At the PBEsol level, Sc3AlO6 (R3) shows an E_form of -3.44 eV/atom.
According to MACE-MPA-0 (machine-learned potential), PtCoAl4 (I422) has an E_form of -0.57 eV/atom.
According to HSE06, a free-standing 2D crystal of Sc2SeTe2 has a computed band gap E_g of 1.29 eV.
At the EAM (force field) level, TiZr2Al (R-3m) (+1.6% uniaxial strain along [11-20]) shows an E_strained − E_unstrained of 0.828 meV atom⁻¹ and a uniaxial stress (tension positive) of 0.859 GPa.
In the lab, HfSiO4 (I41/amd) shows a Young's modulus of 297 GPa (powder, nanoindentation). According to PBE, hafnium silicate (HfSiO4) (F-43m) has a Hill-averaged shear modulus G_H of 21.93 GPa, a Hill Young's modulus E_H of 61.57 GPa, a Poisson's ratio from the Hill-averaged bulk and shear moduli of 0.404, a polycrystalline P-wave velocity of 6.518 km/s and a transverse elastic wave velocity in the polycrystal of 2.621 km/s.
As measured, MgH2 (alpha, rutile type, P42/mnm) has a refractive index of 1.96 (at 589.3 nm, along c, optical measurement). According to LDA, beta-magnesium hydride (Pa-3) has a mean high-frequency relative permittivity of 4.885, a polarization-averaged long-wavelength refractive index of 2.210 and an optical anisotropy Δn (n_e − n_o) of 0.000.
According to PBE+D3(BJ), ordered Mg2Sn0.5Si0.5O4 (F-43m) (+1.5% biaxial strain in the (001) plane) has an electron effective mass of 0.32 m₀.
At the r2SCAN level, La4Y2O9 (C2/m) (-0.75% biaxial strain in the (001) plane) shows a longest La–neighbour distance in the first coordination sphere of 2.828 Å and a (001) out-of-plane strain of 0.398 %.
According to PET-MAD-S 1.6 (machine-learned potential), B12PbSi (P4/mmm) has an elastic stiffness c11 of 370.1 GPa, an elastic stiffness c12 of 46.46 GPa, an elastic stiffness c13 of 43.75 GPa, an elastic stiffness c33 of 366.0 GPa and an elastic stiffness c44 of -19.49 GPa.
At the WC level, CoFe (Cmm2) (+1.5% biaxial strain in the (010) plane) (remark: doubtful: it includes the strain energy of another functional's geometry) shows an E_strained − E_unstrained of 3.136 meV atom⁻¹.
At the r2SCAN level, CuAlHfTiO6 (R3) shows an E_form of -2.88 eV/atom.
At the PBEsol level, Ba2LaRuO6 (P-1) shows a unit cell dimension a of 5.963 Å, a b of 5.968 Å, a lattice parameter c of 6.014 Å, a ρ_calc of 6.624 g/cc, a mean nearest-neighbor separation of 2.144 Å and a minimum distance from Ru to its nearest neighbors of 1.954 Å.
At the PBEsol level, TaTiRu2Rh2Co2 (Pmmm) (+1.2% biaxial strain in the (001) plane) shows an atomic volume of 13.3 A^3/atom.
At the LDA level, Ca2HgSb (Fm-3m) (+3% biaxial strain in the (111) plane) shows an atomic volume of 26.4 A^3/atom.
According to PET-OMAD-S (machine-learned potential), Ni4B3 (C2/c) (+1.5% biaxial strain in the (100) plane) has an E_strained − E_unstrained of 3.705 meV atom⁻¹ and a mean in-plane stress σ_∥ (positive = tensile) of 4.646 GPa.
At the PBE level, Cd5ZnP2BiAs (Amm2) (+3% biaxial strain in the (001) plane, other dimensions held) shows a DOS near E_F (about ±0.2 eV) of 0.111 states/eV per atom.
According to HSE06@PBE, ordered Sn0.25Ge0.25Si0.5O2 (Imm2) has a computed band gap E_g of 4.52 eV.
At the LDA level, HfVO4 (Pmc21) (+1% uniaxial strain along [001]) shows an atomic volume of 16.9 A^3/atom.
According to HSE03, ordered BaTi0.5Zr0.5O3 (P4/mmm) (at 3 GPa) has a computed minimum direct energy gap of 3.152 eV.
According to MACE-MPA-0 (machine-learned potential), ordered Mg0.5Zn0.5S (Cm) has an atomic volume of 21.7 A^3/atom.
According to LAK, YAlN2 (P4/mmm) has a hole effective mass (harmonic mean over directions) of 0.300 m₀.
As measured, ScAs (Fm-3m) has a volume of 20.39 Å³/atom (diffraction). At the PET-MAD-S 1.6+D3(BJ) (machine-learned potential) level, ScAs (F-43m) shows an atomic volume of 27.5 A^3/atom.
According to r2SCAN+rVV10, cubic SnTiO3 (Pm-3m) (on the lattice of PbTiO3) (remark: doubtful) has an electron effective mass of 0.69 m₀.
According to r2SCAN, Ga2Al2N3As (Cm) (+1.5% uniaxial strain along [001], other dimensions held) has a DOS near E_F (about ±0.2 eV) of 0.054 states/eV per atom.
Experiment gives CuBr (P63mc) a volume of 23.77 Å³/atom (diffraction). At the MS2 level, β-copper(I) bromide (P63mc) shows an atomic volume of 22.6 A^3/atom.
At the PBEsol level, a free-standing 2D crystal of SnBiInTe4 shows a computed minimum direct energy gap of 0.636 eV.
According to PET-OMat-S (machine-learned potential), HfNb (Pm-3m) has an E_form of 0.13 eV/atom.
At the r2SCAN level, CSi7 (I-42m) shows an atomic volume of 17.1 A^3/atom.
According to rSCAN, LiHTa2O6 (R3) has an electron effective mass of 1.52 m₀.
At the PET-OMAD-S (machine-learned potential) level, ordered Sn1.5Si0.5Pb3 (R3m) shows an atomic volume of 36.9 A^3/atom.
At the BLYP+D3(BJ) level, Ba2MgBr6 (P-3m1) (remark: doubtful: it includes the strain energy of another functional's geometry) shows an E_form of -2.44 eV/atom.
At the AM05 level, ordered HgSe0.5Te0.5 (P-4m2) (-1.5% uniaxial strain along [001]) shows an atomic volume of 32.0 A^3/atom.